Simulation summary

According to DFT (r2SCAN), Ga₃Al₂N₄P in R3m (at 9 GPa) has a volume of 11.9 Å³ per atom.
At the DFT (r2SCAN) level, the strontium hafnium oxide SrHfO₃ in Cmcm (-2% uniaxial strain along [100]) shows a volume of 20.7 Å³ per atom.
According to DFT (r2SCAN), Ga2AlNAs2 in P3m1 has a volume of 18.8 Å³ per atom.
According to DFT-LDA, WZ InAs has a volume of 27.8 Å³ per atom. Experimentally, InAs (F-43m) has a volume of 27.79 Å³/atom (diffraction).
According to DFT (r2SCAN), intermetallic Ba₂PtNi₃ in R3̄m (+2% uniaxial strain along [0001]) has a volume of 18.8 Å³ per atom.
At the DFT (r2SCAN) level, L12 TiRh₃ (+3.6% biaxial strain in the (110) plane) shows a volume of 14.7 Å³ per atom. Measurements on unstrained TiRh3 (Pm-3m) find a volume of 13.96 Å³/atom (diffraction).
At the DFT (PBEsol) level, intermetallic Sr₂Au₄AgSn₃ in P4̄m2 shows a volume of 24.0 Å³ per atom.
At the r2SCAN+D3(BJ) level, Ga₇AlTe₂Se₆ in P3m1 (+1% uniaxial strain along [1-100]) shows a volume of 26.1 Å³ per atom.
According to SCAN, NbRh in P2/m has a volume of 15.5 Å³ per atom. As measured, NbRh (P4/mmm) has a volume of 15.38 Å³/atom (diffraction).
At the DFT (PBEsol) level, KInO2 in R-3m shows a volume of 14.4 Å³ per atom.
At the DFT (r2SCAN) level, the iron iridium silicide Fe₃IrSi₄ in R3 shows a volume of 11.6 Å³ per atom.
According to PET-OMat-S (machine-learned potential), the lanthanum aluminum silicide La₂AlSi in Amm2 (-1.5% biaxial strain in the (010) plane) has a volume of 26.8 Å³ per atom.
According to PET-OMat-S (machine-learned potential), intermetallic V₆Pt₇ in R3̄m has a volume of 15.6 Å³ per atom.
According to DFT-LDA, intermetallic Ta₂V₃W in R3̄m (+1% biaxial strain in the (11-20) plane) has a volume of 15.0 Å³ per atom.
According to PET-OMat-S (machine-learned potential), the strontium copper antimonide Sr₂CuSb in Fm3̄m has a volume of 30.5 Å³ per atom.
At the DFT (r2SCAN) level, Ga₂Al₂NP₃ in Cm (+2% biaxial strain in the (100) plane) shows a volume of 18.0 Å³ per atom.
According to SevenNet-0 (machine-learned potential), Sc₅BSn₃ in P6₃/mcm has a volume of 21.3 Å³ per atom.
According to DFT (PBEsol), intermetallic LaGaBi₂ in P6/mmm has a volume of 28.6 Å³ per atom. Experiment gives LaGaBi2 (P6/mmm) a volume of 29.10 Å³/atom (295 K, diffraction).
According to DFT (PBEsol), A15 V₃Co (-1% uniaxial strain along [001]) has a volume of 12.0 Å³ per atom.
At the DFT (PBEsol) level, Sc4RuPd2Zn in R-3m shows a volume of 17.2 Å³ per atom.
According to HSE06+D3(BJ), 3R-MoSe₂ in R3m has a volume of 18.8 Å³ per atom.
According to AM05, CaLa2O4 in Fd-3m has a volume of 18.4 Å³ per atom.
At the DFT (PBEsol) level, the dysprosium rhenium platinum silicide Dy₂RePt₃Si₄ in P4̄m2 shows a volume of 16.9 Å³ per atom.
At the DFT (r2SCAN) level, NaBaHgBi in F-43m shows a volume of 33.7 Å³ per atom.